Computed values

| Formula | Space group | System | Functional | Cell volume per atom [Å³ per atom] | observed |
|---|---|---|---|---|---|
| HfSn3Se8 | Pm-3m | - | PBEsol | 24.9 | - |
| Ga3Al3P5As | P3m1 | - | GFN1-xTB (tight binding) | 22.0 | - |
| farringtonite Mg3P2O8 | P21/c | - | PBE+D3(BJ) | 12.3 | volume = 12.24 Å³/atom (296 K, diffraction) |
| Cu2NiSn | F-43m | pressure: 15 GPa | PBE | 12.8 | Cu2NiSn (Fm-3m) at ambient pressure: volume = 13.26 Å³/atom (diffraction) |
| NiSi | F-43m | - | PBE | 17.1 | NiSi (Pnma): volume = 12.15 Å³/atom (diffraction) |
| Cs3Ni2ZnF9 | P63/mmc | - | PBE+U | 16.1 | - |
| IrPdSi4 | R-3m | at 2 GPa | PET-OMAD-S (machine-learned potential) | 15.2 | - |
| Cu2InAlO4 | P2/m | - | PW91 | 12.2 | - |